formula & symmetry & system & method & remark & result \\
\hline
anti-Ruddlesden-Popper Ca4Sb2O (0 0 1) & I4/mmm & - & DFT (r2SCAN) & - & depth of the conduction band minimum below the vacuum level in semilocal DFT 2.71 eV; depth of the valence band maximum below the vacuum level in semilocal DFT 3.99 eV \\
scandium molybdenum technetium oxide (Sc7Mo12TcO48) & P1 & pH: 7 & a Pourbaix diagram (r2SCAN, with tabulated energies of ions and oxides) & - & energy above the Pourbaix hull at pH = 7 and E = 1.23 V 0.07 eV/atom; mole fraction of constituent elements other than O and H leached or evolved as gas at 1.23 V, pH 7 65 %; volume ratio of oxygen-containing solid products to the parent phase at pH 7 and 1.23 V 0.2 \\
LaPO & P21/m & - & DFT (r2SCAN) & - & modulus of elasticity in shear 34 GPa; E-modulus 89 GPa \\
CsAg & Pm-3m & (110) surface & the study of adsorption in HSE06+D4 (starting from r2SCAN's structures) & at this coverage & ΔE_ads(COOH) at the HSE06-D4 level -0.89 eV \\
Mg2Rh3P & P4132 & no spin & DFT (r2SCAN) & - & formation energy per atom -0.7 eV/atom \\
zirconium titanium oxide (ZrTi2O6) & P1 & - & DD-r2SCANH with spin-orbit coupling & - & energy by which the lowest direct gap exceeds the band gap with the DD-r2SCANH functional 0.01 eV \\
ZnAlON & Pmc2_1 & Zn vacancy (V_{Zn}) & the study of a defect (r2SCAN+rVV10, against HSE06's band edges, with one trapped carrier's self-interaction removed) & - & defect formation energy (DFE) with EF at the center of the band gap, under defect-favoring growth conditions 4.09 eV \\
potassium silver indium fluoride (K24Ag7InF48) & P-1 & - & DFT (r2SCAN) & - & bulk modulus B0 35 GPa \\
Ca-Pd-Au compound CaPd4Au8 & I4/mmm & - & DFT (r2SCAN) & - & atomic volume 18 Å³ per atom \\
Ag2ZnGeSeS3 & Cm & - & DD-r2SCANH with spin-orbit coupling & - & computed electronic band gap 1.6 eV \\
ordered Ba0.5Sr0.5Fe2O4 (10-13) & P-31m & - & r2SCAN+U & may be polar & surface energy γ 1.1 J/m^2 \\
barium phosphide (Ba5P4) & Pnma & - & DD-r2SCANH with spin-orbit coupling & - & energy by which the lowest direct gap exceeds the band gap with the DD-r2SCANH functional 0.17 eV \\